formula, symmetry, system, experiment, method, remark, volume [Å³/atom]
B2 CoGa, Pm-3m, -, volume = 11.92 Å³/atom (diffraction), CHGNet 0.3.0 (machine-learned potential), -, 12.0
C4H8Cl2N8Zn, No. 14, at 1.5 GPa, "C4H8Cl2N8Zn (P21/c) at ambient pressure: volume = 12.12 Å³/atom (293 K, diffraction)", rVV10, -, 10.7
SnS, No. 44, under uniaxial strain of +1% in the [001] direction, unstrained SnS (Pnma): volume = 24.19 Å³/atom (diffraction), rev-vdW-DF2, -, 24.7
Mg4PtRh, No. 65, -, -, GGA-PBEsol, -, 17.2
Cu6TaVTe8, No. 115, -, -, MACE-MPA-0 (machine-learned potential), -, 27.0
Cr2CoGe, No. 123, -, -, r²SCAN, -, 11.5
C19H14F6N2, P-1, -, "volume = 10.38 Å³/atom (90 K, diffraction)", rVV10, doubtful: the cell isn't fully relaxed, 10.0
TaW2SnS8, No. 156, under uniaxial strain of +1% in the [11-20] direction, -, r²SCAN+D3(BJ), -, 19.5
Nb3Co2Al3, No. 189, -, -, HSE06, -, 15.4
SiGeC2, No. 156, at 4 GPa, -, r²SCAN, -, 10.9
MnNi6In, No. 123, -, -, SevenNet-0 (machine-learned potential), -, 12.0
HgZnSTe, R3m, -, -, optB88-vdW, -, 28.5
NpAsTe, No. 129, under uniaxial strain of +1% in the [001] direction, -, GGA-PBEsol, -, 23.9
B2 SrSe, -, -, SrSe (Fm-3m): volume = 30.23 Å³/atom (diffraction), HSE06, -, 27.5
Cu4CdHgSn2Te8, Amm2, at 8 GPa, -, PET-OMAD-S (machine-learned potential), -, 26.3
Ge4Se3Te, Pm, -, -, r²SCAN+rVV10, -, 24.9